First-principles data

## B1 baria
PBEsol+D3(BJ) results
calculated energy band gap: 1.86 eV
expt.: band gap = 3.8 eV

## Mo (molybdenum), +1.5% uniaxial strain along [001]
LDA results
in-plane ρλ product: 5.999 10⁻¹⁶ Ω m²
c-axis resistivity scaling figure of merit (ρ_0λ): 6.103 10⁻¹⁶ Ω m²

## InGa2BAs3P [Cm]
r2SCAN+SOC results
mean atomic volume: 21.0 Å³ per atom

## Nb5Cr [Cmmm], -3.6% biaxial strain in the (010) plane, other dimensions held
SevenNet-l3i5 (machine-learned potential) results
lowest optical phonon frequency at Γ (imaginary shown as negative): 103.1 cm-1

## Ag1 Cl6 Na1 Sr2 [R3, No. 146]
LDA results
remark: doubtful: it includes the strain energy of another functional's geometry
formation energy from the elements: -2.06 eV per atom

## CuAl2Se3Cl [Cm]
B3PW91 results
calculated energy band gap: 2.83 eV

## Ag1 Te2 Tl1 [C2/m, No. 12]
PBEsol results
density of states within about 0.4 eV of the Fermi energy: 0.616 states/eV per atom
ω_max(Γ) of the simulation cell: 129.4 cm-1

## Ir1 Nb1 [Cmmm, No. 65]
r²SCAN results
lowest optical phonon frequency at Γ (imaginary shown as negative): 77.03 cm-1

## Cd1 Se1 Te3 Zn3 [R3m, No. 160]
PBEsol results
remark: doubtful
direction-averaged optical dielectric constant: 8.808
long-wavelength refractive index n_∞ averaged over polarisation directions: 2.968

## N4 Nb1 Ti1 Zr2 [P3m1, No. 156]
PBEsol+DMFT results
largest local d moment surviving at long times in the paramagnet: 0.138 μ_B
max. d-shell μ_inst: 1.578 μ_B
QP mass enhancement: 1.093

## Ag2 Au2 Sb1 Sn1 [R3m, No. 160]
r²SCAN results
formation energy from the elements: 0.00 eV per atom

## Bi1 O6 Sb1 Sr1 [P312, No. 149], +1.5% uniaxial strain along [11-20]
PBEsol results
remark: without LO-TO splitting
ω_max(Γ): 615 cm-1

## B1 cadmium monosulfide, +1% biaxial strain in the (110) plane
rVV10 results
mean atomic volume: 21.3 Å³ per atom
expt.: unstrained CdS (F-43m): volume = 24.81 Å³/atom (diffraction)

## Bi2 Mn1 [Pnnm, No. 58]
PBEsol results
remark: not the ground state
density of states within about 0.2 eV of the Fermi energy: 0.881 states/eV per atom
electron spin polarization in an energy window around E_F: -40.99 %
G_VRH: 26.57 GPa
VRH-averaged elastic modulus E: 63.62 GPa
max. atomic spin moment m_s: 3.020 μ_B
ν_VRH: 0.198

## 2H-zinc monoselenide, +1% biaxial strain in the (11-20) plane
PBEsol results
remark: without LO-TO splitting
ω_max(Γ): 209 cm-1
expt.: unstrained ZnSe (zincblende, F-43m): highest zone-centre phonon = 207 cm⁻¹ (Raman scattering)

## C3 Y4 [I-43d, No. 220]
r²SCAN results
formation energy from the elements: -0.46 eV per atom